DFT results

Formula	Space group	Case	Theory	Result	experimental value
hexagonal Sc3CoPb3Ge2	P-62m	at the lattice parameters of Sc3CoGa3Ge2	r2SCAN meta-GGA	average nearest-neighbor distance 2.591 angstrom; mean bond length between the Pb site and its 12 nearest neighbours 2.855 angstrom	-
Sr2UCu2S5	C2/m	+4.5% shear strain between [001] and [010]	DFT (PBEsol)	average nearest-neighbor distance 2.450 angstrom; shortest Sr nearest-neighbour distance 2.899 angstrom; first-shell Sr bond distance (max.) 3.622 angstrom	-
LaLuO3	Pm-3m	-	revTPSS	computed band gap 1.5 eV	LaLuO3 (Pnma): optical gap = 5.6 eV (at an unstated temperature, on a single crystal)
tetragonal Hf2MnFeIr2Al2	P-4m2	-	DFT (PBEsol)	lattice parameter a 4.338 angstrom; unit-cell parameter c 6.123 angstrom; density 13.06 g/cm3; average nearest-neighbor distance 2.651 angstrom	-
Cu3Ga	Fm-3m	-	r2SCAN meta-GGA	average DOS within approximately ±0.2 eV of the Fermi level 0.258 states/eV per atom; average electron speed at the Fermi level 12.21 10⁵ m/s	-
monoclinic AgAuGa2Se4	C2	-	HSE06 hybrid DFT	computed band gap 0.8 eV	-
rhombohedral Be2Zn3S5	R3m	at p = 10 GPa	HSE06 hybrid DFT	computed band gap 3.5 eV	-
orthorhombic NbPdSi	Pnma	-1% isotropic strain within the (001) plane	r2SCAN meta-GGA	first-shell Pd bond distance (max.) 2.472 angstrom; ε_⊥ (normal to the (001) plane) 0.980 %	-
tetragonal La2Ni2SnSiP2	P4mm	-	PET-OMat-S (machine-learned potential)	modulus of rigidity (Hill average) 38.79 GPa; Hill Young's modulus E_H 99.97 GPa; C11 138.4 GPa; C12 64.34 GPa; C13 43.90 GPa; C33 131.5 GPa	-
MgTiGe2O7	C2	-	SevenNet-0 (machine-learned potential)	V/N 12 A^3/atom	-
orthorhombic Fr8Pd4SbAs3	Imm2	-	r2SCAN meta-GGA	V/N 40 A^3/atom	-
V3WP4O20	P2	-	PBE+U	lattice parameter a 6.219 angstrom; length of lattice vector b 4.507 angstrom; unit-cell parameter c 12.45 angstrom; β (conventional cell) 90.00 deg	-
cubic Be5Fe	F-43m	-	r2SCAN meta-GGA	V/N 8 A^3/atom	-
tetragonal Zr3Fe2Au	P4/mmm	-	DFT (PBEsol)	softest optical mode frequency at q = 0 (negative if unstable) 46.60 1/cm	-
tetragonal Li8Cu	I4/mmm	+2% isotropic strain within the (100) plane	DFT (PBEsol)	average DOS within approximately ±0.2 eV of the Fermi level 0.470 states/eV per atom; strain energy E_s 1.217 meV per atom; mean in-plane stress σ_∥ (positive = tensile) 0.703 GPa	-
Rb2AgAsF6	Fm-3m	-	DFT (PBEsol)	ΔH_f -2.1 eV atom⁻¹	-